C16H12O2S9 (P-1): calculated and measured properties

Volume
- lab: 12.78 Å³/atom (150 K, diffraction)
- calculated, rVV10: 12.55 Å³/atom
- calculated, r²SCAN+rVV10: 12.42 Å³/atom
- calculated, MACE-MPA-0+D3(BJ) (machine-learned potential): 13.22 Å³/atom